First-principles data

B2 AgSc / WC (remark: doubtful: it includes the strain energy of another functional's geometry) / E<sub>f</sub> -0.33 eV per atom [experiment: formation enthalpy = -52.5 kJ/mol]
Ge3Si3N8 (space group R3), C substituting for N (next to 3 Ge), 1 in 16 / DFT (PBE) / net spin magnetisation per cell 1 μ_B / maximum spin magnetic moment on a single atom 0.242 μ_B
PtCuSn<sub>2</sub> (space group Pnnm), (010) slab, slab thickness = 3.5 Å / DFT (PBEsol) / surface energy 0.95 J/m^2
Zr<sub>4</sub>CN<sub>3</sub> (space group C2/m), (010) slab, slab thickness = 4.8 Å / DFT (PBEsol) / mean distance to the closest neighbouring atom 2.114 Å / distance between the top and bottom atomic planes of the slab 3.056 Å / shortest interatomic distance 2.052 Å
MgPb7S8 (space group P2/m), Ga substituting for Pb (site 3 of 5), 7.14% Ga / DFT (PBEsol) / a 7.111 Å / b lattice parameter 4.076 Å / c-axis lattice parameter 13.51 Å / ⟨d<sub>NN</sub>⟩ (dopant site, 6-fold coordination) 2.734 Å / per-atom volume change ΔV/V<sub>0</sub> -2.320 %
CuTi<sub>2</sub>S<sub>4</sub> (space group I4<sub>1</sub>/amd), point defect Al<sub>Cu</sub>, 1 out of 4 / DFT (PBEsol) / D(E) averaged from about 0.4 eV below to about 0.4 eV above E<sub>F</sub> 0.542 states/eV per atom
ScAlN<sub>2</sub> (space group Pna2<sub>1</sub>), point defect V<sub>N</sub><sup>0</sup> (site 2 of 2), simulation box of 32 atoms / DFT (r2SCAN) / net spin magnetisation per cell 1 μ_B / maximum spin magnetic moment on a single atom 0.090 μ_B
In<sub>3</sub>GaAlP<sub>5</sub> (space group R3m), (11-20) slab, slab thickness = 4.0 Å / SevenNet-0 (machine-learned potential) / surface energy 0.49 J/m^2
epsilon-molybdenum trioxide, ultrathin sheet, 1L / DFT (PBEsol) / ionization potential 8.27 eV [experiment: MoO3 (Pnma): ionisation energy = 9.5 eV]
Ge<sub>2</sub>S<sub>3</sub>Se (space group P1) / PET-MAD-S 1.6 (machine-learned potential) / volume 25.3 Å3/atom
CdHgSe<sub>2</sub> (space group P3m1) / DFT (PBE) (remark: doubtful: it includes the strain energy of another functional's geometry) / E<sub>f</sub> -0.45 eV per atom
anosovite-type tantalum(V) nitride, (001) slab, slab thickness = 10.2 Å / HSE06@PBE / calculated minimum direct band gap 2.579 eV